Calculated properties

When NbSiSb (P4/nmm) is calculated with r²SCAN, the electronic density of states near the Fermi level (within about 0.2 eV) is 0.157 states/eV per atom. When Na2Ga2O2SSe (Pm, monoclinic) (-2% equibiaxial strain in (001)) is calculated with r²SCAN (remark: without LO-TO splitting), the highest Γ-point phonon frequency is 723 cm⁻¹. We ran r²SCAN on TiWGeSi3 (C2, monoclinic) and found that its ρ is 7.608 g/cm^3, its nearest-neighbor distance averaged over all atoms is 2.514 Å, its unit cell dimension a is 4.718 Å, its b is 8.424 Å, its c is 4.870 Å and its interaxial angle β in the conventional cell is 118.8 degrees. When LaN (P63/mmc) is calculated with HSE, the calculated direct band gap is 1.206 eV. When RbMgSb (P4/nmm) is calculated with PET-MAD-S 1.6 (machine-learned potential), the average volume per atom is 33.8 Å³ per atom. We ran GGA-PBEsol on Pd5In (P4/mmm) and found that its average volume per atom is 15.4 Å³ per atom. When ScGeS (P4/nmm, tetragonal) is calculated with rMS-RPBEl, the calculated band gap Eg is 0.00 eV. We ran HSE on InAuAs2 (P2/m, monoclinic) and found that its electronic density of states near the Fermi level (within about 0.2 eV) is 0.306 states/eV per atom. We ran GGA-PBEsol on ZrFeRhGa (F-43m, cubic) (external pressure of 6 GPa) and found that its average volume per atom is 13.9 Å³ per atom. When ordered Hg0.75Zn0.25Se0.25Te0.75 (Pmm2, orthorhombic) is calculated with GGA-PBEsol, the E_f is -0.22 eV atom⁻¹. When KIF2 (P63/mmc, hexagonal) (-1.5% equibiaxial strain in (10-10)) is calculated with GGA-PBEsol, the softest optical mode frequency at q = 0 (negative if unstable) is -35.38 cm⁻¹. When BaNbP2O8 (C2/m, monoclinic) is calculated with HSE (remark: doubtful: a missing or small moment may come from starting with too little spin, or none), the electronic density of states near the Fermi level (within about 0.4 eV) is 0.169 states/eV per atom. When BaS3 (P-421m, tetragonal) (+0.5% equibiaxial strain in (001)) is calculated with GGA-PBEsol, the average volume per atom is 23.9 Å³ per atom. In experiments on unstrained BaS3 (P21212), the volume is 24.16 Å³/atom (diffraction). When CsCl-type CoSi (Pm-3m) is calculated with r2SCAN+SOC, the electronic density of states near the Fermi level (within about 0.2 eV) is 0.528 states/eV per atom, the maximum local spin moment is 0.933 μB and the magnitude of the largest atomic orbital magnetic moment is 0.017 μB. We ran PET-OMat-S (machine-learned potential) on AgCuZnSiTe2Se2 (P1, triclinic) and found that its E_f is -0.26 eV atom⁻¹. We ran DD-RSH-CAM+SOC on AlPO4 (P2/c, monoclinic) and found that its calculated direct band gap is 9.470 eV.